Calculated properties

Task: estimate the r2SCAN result for HfO₂ (Pca2₁).
Answer: average volume per atom 11.0 Å^3/atom
When HfO2 (P21/c) is measured, the volume is 11.53 Å³/atom (diffraction).

Task: estimate the r2SCAN result for Zr₂Nb₃CrN₆ (P3m1) (nonmagnetic calculation).
Answer: average volume per atom 10.8 Å^3/atom